* Co-Pd compound CoPd in No. 187, (112̄0) surface, 9.3-Å-thick slab: DFT-PBEsol net magnetic moment 1.09 μB per atom
* tin carbide (SnC) in No. 156, Sb_Sn defect (site 1 of 5), substituted fraction x = 1/15: revPBE+D3(BJ) (remark: doubtful: it includes the strain energy of another functional's geometry) substitution energy 1.72 eV
* HfZrSi2O8 in I-4m2: MACE-MPA-0 (machine-learned potential) formation energy -3.32 eV per atom
* tin oxide (SnO₂) in No. 152, (0001) surface, 8.3-Å-thick slab: DFT-HSE06 calculated band gap 3.34 eV [experiment: bulk SnO2 (phase not stated): band gap 3.5 eV (before swift heavy ion irradiation)]
* cadmium nickel bromide (CdNi₂Br₆) in No. 12: DFT (LDA) mean electron effective mass 1.68 electron masses
* antifluorite Li2Se in Fm-3m, I substituting for Se, 1 in 16: revPBE (remark: doubtful) net spin moment of the cell 0.003 μB, largest spin moment on one atom 0.000 μB
* BN in No. 42, two-dimensional crystal, 3 monolayers: optB88-vdW ionization potential 5.99 eV
* CuPt-ordered GaP₀.₅As₀.₅, Pb_Ga defect (next to 3 As and 1 P), substituted fraction x = 1/14: DFT (LDA) (remark: doubtful) net spin moment of the cell 0.000 μB, largest spin moment on one atom 0.000 μB
* WSSe in No. 160, two-dimensional crystal, 2 monolayers: DFT (LDA) (remark: doubtful) electron affinity 3.55 eV
* PdCoO₂ delafossite, (112̄0) surface, 8.4-Å-thick slab: PET-MAD-S 1.6 (machine-learned potential) surface energy 1.96 J/m²
* Pb2SSe in R-3m, (11-20) surface, 4.2 Å film: DFT-PBEsol electron affinity 3.19 eV
* tungsten nitride (WN) in No. 194, Va_W× defect, N-rich environment, 36 atoms per supercell: DFT-PBE (remark: doubtful: it includes the strain energy of another functional's geometry) formation energy -2.09 eV
* antifluorite Mg2Sn in Fm-3m, (110) surface, 9.5 Å film: DFT (LDA) electron affinity 3.64 eV
* PtSeTe in No. 156, Br_Se defect, substituted fraction x = 1/9: rVV10 density of states within about 0.4 eV of the Fermi level 0.357 states/eV per atom
* alpha-cristobalite SiO2 in P43212: DFT-PBEsol (remark: doubtful) volume 14.6 Å³ per atom [experiment: volume 14.27 Å³/atom (296 K, diffraction)]
* ordered Ta₀.₅Nb₀.₅C in No. 187: DFT-PBEsol elastic constant C13 147.0 GPa, elastic constant C33 745.5 GPa, elastic constant C44 67.18 GPa, Poisson's ratio (Hill average) 0.316, longitudinal speed of sound in a polycrystal 6.540 km/s, transverse speed of sound in a polycrystal 3.393 km/s